With PET-MAD-S 1.6+D3(BJ) (machine-learned potential), we obtain for orthorhombic SnHf3O8 (#38) (+3.6% biaxial strain in the (001) plane) a volume of 12 Å^3/atom. With MACE-MPA-0 (machine-learned potential), we obtain for rhombohedral Al2ScLaO6 (#155) a volume of 11 Å^3/atom. With PBEsol, we obtain for trigonal Co2RhRu (#156) a volume of 12 Å^3/atom. With PBEsol, we obtain for CoCu (P63/mmc) a volume of 11 Å^3/atom. With PBEsol, we obtain for La2Ag4MgCd (P4/mmm) a volume of 23 Å^3/atom. With r²SCAN, we obtain for tetragonal ordered CdS0.5Se0.5 (#115) a volume of 27 Å^3/atom. With PBE, we obtain for rhombohedral Ir3RuO8 (#148) a volume of 10 Å^3/atom. Calculations on trigonal ordered In0.5Al0.5N (#156) with PET-OMAD-S (machine-learned potential) yield a volume of 13 Å^3/atom. With PBE, we obtain for tetragonal SnGe2 (#139) a volume of 22 Å^3/atom. With PET-OMat-S+D3(BJ) (machine-learned potential), we obtain for rhombohedral ZrLi2SeO6 (#146) a volume of 10 Å^3/atom. With rigid-ion Morse (force field), we obtain for Ba3ZrTi2O9 (Cmm2) (at 10 GPa) (remark: doubtful) a volume of 13 Å^3/atom. With PBEsol, we obtain for orthorhombic NiTiGe (#62) (at 6 GPa) a volume of 13 Å^3/atom. With PBE, we obtain for trigonal SnSi5C6 (#156) (at 6 GPa) a volume of 11 Å^3/atom. With SevenNet-l3i5 (machine-learned potential), we obtain for tetragonal BiAuCs2Br6 (#123) (at 4 GPa) a volume of 33 Å^3/atom. With MACE-MPA-0+D3(BJ) (machine-learned potential), we obtain for rhombohedral ordered Mg0.5Zn0.5Se (#160) a volume of 24 Å^3/atom. Calculations on orthorhombic Ni2PtFe (#47) with PBEsol yield a volume of 12 Å^3/atom. With RPBE, we obtain for trigonal BAlN2 (#156) a volume of 8 Å^3/atom. Calculations on Y4Sb2Te3 (P-43m) (at 2 GPa) with PBE yield a volume of 38 Å^3/atom. With PET-MAD-S 1.6 (machine-learned potential), we obtain for monoclinic ordered Ta0.5Nb0.5Mo (#10) (+1.2% uniaxial strain along [100]) a volume of 17 Å^3/atom. Calculations on hexagonal CoRu3 (#187) with PBEsol yield a volume of 13 Å^3/atom. Calculations on tetragonal AlLiSi (#129) with SevenNet-l3i5 (machine-learned potential) yield a volume of 18 Å^3/atom. Measurements on AlLiSi (F-43m) find a volume of 17.38 Å³/atom (diffraction). Calculations on Rb4NiCr2O6 (C2/m) with PBE+U yield a volume of 20 Å^3/atom. With PET-OMAD-S (machine-learned potential), we obtain for tetragonal AgHf2 (#139) a volume of 20 Å^3/atom. Calculations on rhombohedral WHf4C5 (#166) with PET-MAD-S 1.6 (machine-learned potential) yield a volume of 12 Å^3/atom.